- wurtzite AlP(101̄0) slab (space group P6₃mc), film 6.7 angstroms in thickness: r2SCAN+D3(BJ) CBM depth below vacuum 3.81 eV
- ordered Cd₀.₅Hg₀.₅S(112̄0) slab (space group R3m), film 8.3 angstroms in thickness: PBEsol CBM depth below vacuum 4.65 eV
- ordered Ga₀.₂₅Al₀.₇₅As(010) slab (space group Cm), film 4.0 angstroms in thickness: r²SCAN CBM depth below vacuum 3.65 eV
- TlGaSeTe (space group R3m), sheet, 1 layer: SCAN (remark: doubtful) CBM depth below vacuum 3.78 eV
- NbS₂Br₂ (space group P1̄), two-dimensional crystal, thickness 1 layer: LDA CBM depth below vacuum 4.12 eV
- 3C-SiC(110) slab, H-capped slab of thickness 9.3 Å: HSE06@PBE CBM depth below vacuum 2.73 eV
- Mg₃P₂(111) slab (space group Pn3̄m), film 6.9 angstroms in thickness: HSE06@PBE CBM depth below vacuum 2.50 eV
- α-SnS(010) slab (space group Pnma), film 6.0 angstroms in thickness: HSE06@PBE CBM depth below vacuum 4.16 eV; vs lab value: SnS (Pnma): electron affinity = 3.65 eV (single crystal, 300 K, XPS and IPES)
- In6Se5S (space group Cm), sheet, 2 layers: HSE06@PBE (remark: doubtful) CBM depth below vacuum 4.44 eV
- WS₂ (space group P6₃/mmc), two-dimensional crystal, 2 ML: rev-vdW-DF2 CBM depth below vacuum 4.05 eV; vs lab value: WS2 (R3m): electron affinity = 3.62 eV (film, 1 layer, inverse photoemission with UPS)
- Be3ZnSi4C4S4, sheet: PBE+D3(BJ) (remark: doubtful) CBM depth below vacuum 4.13 eV
- GeBi2Te4 (space group R-3m), sheet, 2 layers: PBE+rVV10L CBM depth below vacuum 4.28 eV
- tetragonal SrTiO3 (space group I4/mcm), (100) surface, 11.0 Å film: r²SCAN CBM depth below vacuum 3.59 eV; vs lab value: SrTiO3 (Pm-3m): electron affinity = 3.9 eV
- BAlAsSb(112̄0) slab (space group R3m), film 7.8 angstroms in thickness: PBE+rVV10L CBM depth below vacuum 4.39 eV
- AlTaO₄(100) slab (space group I4̄m2), film 7.6 angstroms in thickness: HSE06@PBE CBM depth below vacuum 3.11 eV
- GaAlO₃(112̄0) slab (space group R3c), film 4.9 angstroms in thickness: PBE+D3(BJ) CBM depth below vacuum 4.85 eV
- BiSbSeTe₂ (space group Pm), two-dimensional crystal, 2 ML: HSE06@PBE (remark: doubtful) CBM depth below vacuum 4.79 eV
- HfZrSe4, sheet: r²SCAN CBM depth below vacuum 5.10 eV
- 4H-SnS₂, two-dimensional crystal, 2 ML: PBE+D3(BJ) CBM depth below vacuum 5.26 eV; vs lab value: SnS2 (P-3m1): electron affinity = 4.2 eV
- BP (space group Fmm2), two-dimensional crystal, thickness 1 layer: LDA CBM depth below vacuum 4.46 eV
- ordered SnS₀.₅Se₀.₅(100) slab (space group Pmn2₁), film 8.2 angstroms in thickness: HSE06@PBE CBM depth below vacuum 3.91 eV
- K2BrI (space group P4/mmm), (110) surface, 11.9 Å film: WC CBM depth below vacuum 1.40 eV
- SiGe2N4 (space group P21/m), (010) surface, 4.5 Å film: WC CBM depth below vacuum 5.39 eV
- B2 KCl (space group Pm-3m), (110) surface, 10.8 Å film: HSE06@PBE CBM depth below vacuum 1.13 eV; vs lab value: KCl (Fm-3m): electron affinity = 0.4 eV